{"formula": "hexagonal Mn3Ge", "sg": "P63/mmc, No. 194", "xc": "r2SCAN", "density of states within about 0.4 eV of the Fermi level [states/eV per atom]": 0.695, "spin polarisation near the Fermi level [%]": -28.29, "largest spin moment on one atom [μB]": 3.546, "experimental value": "ordered moment = 2.2 μB (hexagonal, breathing kagome, for Mn, 10 K, polarized neutron diffraction)"}